First-principles data

W2SnS4Se2 in P1, Te substituting for S (site 4 of 4), 1 in 16 / r²SCAN+rVV10 / a-axis lattice constant: 3.346 Å / lattice parameter b: 6.633 Å / lattice parameter c: 9.164 Å / average distance from the dopant site to its 3 nearest neighbors: 2.810 Å / change in cell volume per atom: 2.052 %
Ti$_{2}$Pt$_{3}$Ni$_{3}$ in Pmmm, orthorhombic / DFT (r2SCAN) / a-axis lattice constant: 3.714 Å / lattice parameter b: 3.794 Å / lattice parameter c: 7.553 Å
Hf2ZrNbN4 in P-6m2, Pb substituting for Zr, 1 in 4 / DFT (r2SCAN) / a-axis lattice constant: 3.128 Å / lattice parameter c: 11.10 Å / average distance from the dopant site to its 6 nearest neighbors: 2.480 Å / change in cell volume per atom: 2.545 %
Ca$_{2}$CuO$_{3}$ in Immm, orthorhombic, $\mathrm{Se_{Cu}}$, 1 of 5 replaced / DFT (r2SCAN) / a-axis lattice constant: 3.262 Å / lattice parameter b: 3.811 Å / lattice parameter c: 12.18 Å / average distance from the dopant site to its 4 nearest neighbors: 2.025 Å / change in cell volume per atom: 1.810 %
Ba$_{3}$SrTa$_{2}$O$_{9}$ in P-3m1, trigonal / hybrid DFT (HSE06) / a-axis lattice constant: 5.943 Å / lattice parameter c: 7.625 Å [measured: a = 5.95, c = 7.47 Å (powder)]
Hf$_{2}$SSe$_{3}$ in P3m1, trigonal, $\mathrm{Zr_{Hf}}$ (next to 6 Se), 1 of 8 replaced / r²SCAN+D3(BJ) / a-axis lattice constant: 3.722 Å / lattice parameter c: 12.22 Å / average distance from the dopant site to its 6 nearest neighbors: 2.678 Å / change in cell volume per atom: 0.255 %
La$_{2}$Ru$_{3}$Fe in R-3m, rhombohedral, $\mathrm{Ca_{La}}$, 1 of 8 replaced / DFT-PBEsol / a-axis lattice constant: 5.426 Å / lattice parameter c: 12.51 Å / average distance from the dopant site to its 16 nearest neighbors: 3.116 Å / change in cell volume per atom: -0.586 %
TaCoSi in Pnma, orthorhombic, $\mathrm{Nb_{Ta}}$, 1 of 8 replaced / DFT (r2SCAN) / a-axis lattice constant: 6.184 Å / lattice parameter b: 3.632 Å / lattice parameter c: 6.975 Å / average distance from the dopant site to its 11 nearest neighbors: 2.732 Å / change in cell volume per atom: 0.140 %
CaSn$_{2}$O$_{4}$ in Imma, orthorhombic, $\mathrm{Ge_{Sn}}$ (6-fold site), 1 of 8 replaced / DFT (r2SCAN) / a-axis lattice constant: 6.145 Å / lattice parameter b: 7.532 Å / lattice parameter c: 9.055 Å / average distance from the dopant site to its 6 nearest neighbors: 1.939 Å / change in cell volume per atom: -2.672 %
BiSAt in P2$_{1}$/m, monoclinic / r²SCAN+D3(BJ) / a-axis lattice constant: 7.087 Å / lattice parameter b: 4.202 Å / lattice parameter c: 7.381 Å
MgHf$_{2}$In$_{3}$ in P4/mmm, tetragonal / DFT (r2SCAN) / a-axis lattice constant: 3.126 Å / lattice parameter c: 13.26 Å / ρ$_{calc}$: 9.301 g/cm3 / mean NN distance: 3.111 Å / shortest interatomic contact: 3.097 Å
NaBa$_{2}$Ni$_{3}$O$_{6}$ in Fmmm, orthorhombic / DFT (r2SCAN) / a-axis lattice constant: 8.296 Å / lattice parameter b: 11.20 Å / lattice parameter c: 14.32 Å [measured: a = 8.31, b = 11.22, c = 14.397 Å (diffraction, on the paper's own axes)]
LiBC4N4 in P-43m, Ga substituting for B, 1 in 4 / DFT (r2SCAN) / a-axis lattice constant: 5.593 Å / average distance from the dopant site to its 4 nearest neighbors: 1.947 Å / change in cell volume per atom: 5.769 %
Rb2KTcO4 in I-4 / DFT (r2SCAN) / a-axis lattice constant: 6.397 Å / lattice parameter c: 7.850 Å / ρ$_{calc}$: 3.845 g/cm3 / mean NN distance: 2.167 Å / shortest interatomic contact: 1.809 Å
RuCoCu$_{2}$ in P4/mmm, tetragonal / DFT (r2SCAN) / a-axis lattice constant: 2.518 Å / lattice parameter c: 7.663 Å
GeSiCSn in Pmc2$_{1}$, orthorhombic / DFT (r2SCAN) / a-axis lattice constant: 3.743 Å / lattice parameter b: 6.480 Å / lattice parameter c: 5.981 Å
CaMg$_{2}$Au$_{2}$ in I4/mmm, tetragonal, $\mathrm{Li_{Mg}}$, 1 of 10 replaced / DFT (r2SCAN) / a-axis lattice constant: 4.215 Å / lattice parameter c: 12.41 Å / average distance from the dopant site to its 8 nearest neighbors: 2.825 Å / change in cell volume per atom: -0.881 %
Zn$_{4}$SeTe$_{3}$ in P3m1, trigonal, $\mathrm{Al_{Zn}}$ (site 2 of 4), x_Al = 25% / DFT (r2SCAN) / a-axis lattice constant: 4.361 Å / lattice parameter c: 13.52 Å / average distance from the dopant site to its 4 nearest neighbors: 2.598 Å / change in cell volume per atom: 2.662 %
Cd5HgS6 in P2, N substituting for S (next to 4 Cd), 1 in 12 / DFT (r2SCAN) / a-axis lattice constant: 5.803 Å / lattice parameter b: 5.801 Å / lattice parameter c: 9.253 Å / average distance from the dopant site to its 4 nearest neighbors: 2.188 Å / change in cell volume per atom: -3.859 %
PtPd$_{2}$Al in I4/mcm, tetragonal / DFT (r2SCAN) / a-axis lattice constant: 5.390 Å / lattice parameter c: 8.020 Å / ρ$_{calc}$: 12.40 g/cm3 / mean NN distance: 2.567 Å / shortest interatomic contact: 2.524 Å
LaOCl in P4/nmm / DFT-PBEsol / a-axis lattice constant: 4.071 Å / lattice parameter c: 6.839 Å / ρ$_{calc}$: 5.578 g/cm3 / mean NN distance: 2.612 Å / average distance d$_{avg}$ from La to the 4 nearest atoms: 2.366 Å [measured: a = 4.113, c = 6.871 Å (PbFCl type, X-ray diffraction), density = 5.41 g/cm³ (PbFCl type, X-ray density from lattice constants, X-ray diffraction)]
Ba$_{2}$AgZn$_{3}$In$_{4}$ in C222, orthorhombic / DFT-PBEsol / a-axis lattice constant: 6.662 Å / lattice parameter b: 6.678 Å / lattice parameter c: 11.24 Å
RbCaF$_{3}$ in P4/mbm, tetragonal / DFT (r2SCAN) / a-axis lattice constant: 6.259 Å / lattice parameter c: 4.471 Å
PdSnSe$_{4}$ in C2/m, monoclinic, $\mathrm{N_{Se}}$ (next to 2 Pd and 1 Sn), 1 of 24 replaced / r²SCAN+D3(BJ) / a-axis lattice constant: 11.63 Å / lattice parameter b: 3.756 Å / lattice parameter c: 6.428 Å / average distance from the dopant site to its 3 nearest neighbors: 2.148 Å / change in cell volume per atom: -1.060 %
V$_{3}$C$_{2}$ in Cmcm, orthorhombic / DFT (r2SCAN) / a-axis lattice constant: 2.920 Å / lattice parameter b: 9.379 Å / lattice parameter c: 7.082 Å / ρ$_{calc}$: 6.056 g/cm3 / mean NN distance: 1.997 Å / shortest interatomic contact: 1.959 Å
CsO$_{3}$ in P2$_{1}$/c, monoclinic / DFT-PBEsol / a-axis lattice constant: 6.878 Å / lattice parameter b: 6.011 Å / lattice parameter c: 9.157 Å / ρ$_{calc}$: 3.757 g/cm3 / mean NN distance: 1.779 Å / angle between the a and c axes of the conventional cell: 122.4 deg
InAlS$_{2}$ in Ima2, orthorhombic, $\mathrm{Ge_{Al}}$, 1 of 8 replaced / DFT (r2SCAN) / a-axis lattice constant: 6.908 Å / lattice parameter b: 9.234 Å / lattice parameter c: 6.080 Å / average distance from the dopant site to its 4 nearest neighbors: 2.383 Å / change in cell volume per atom: 1.178 %
ScNiAl in P31m, Ge substituting for Al, 1 in 9 / DFT (r2SCAN) / a-axis lattice constant: 6.840 Å / lattice parameter c: 3.463 Å / average distance from the dopant site to its 12 nearest neighbors: 2.830 Å / change in cell volume per atom: -0.466 %
Li2IrCl6 in R-3 / r²SCAN+rVV10 / a-axis lattice constant: 6.160 Å / lattice parameter c: 16.81 Å / ρ$_{calc}$: 3.776 g/cm3 / mean NN distance: 2.370 Å / average interlayer spacing: 5.603 Å
AgAsS in Pnma, orthorhombic / DFT (r2SCAN) / a-axis lattice constant: 12.02 Å / lattice parameter b: 3.874 Å / lattice parameter c: 6.042 Å
PtSO4 in Cmcm / hybrid DFT (HSE06) / a-axis lattice constant: 6.405 Å / lattice parameter b: 6.913 Å / lattice parameter c: 6.253 Å / ρ$_{calc}$: 6.985 g/cm3 / mean NN distance: 1.752 Å / average distance d$_{avg}$ from S to the 2 nearest atoms: 1.498 Å
InGaN$_{2}$, thin (100)-oriented layer, approximately 8 Å in thickness, {11-20}-oriented with respect to the parent hexagonal axes / DFT-PBEsol / a-axis lattice constant: 5.467 Å / lattice parameter b: 11.65 Å / mean NN distance: 1.965 Å / separation of the outermost nuclei along the surface normal: 6.771 Å